Computed values

1. tetragonal PbGeO4 (#88): r2SCAN+rVV10 V/N 11 Å³ per atom
2. monoclinic lithium hexatitanate (#12): HSE06 V/N 12 Å³ per atom; vs observed: volume = 12.32 Å³/atom (diffraction)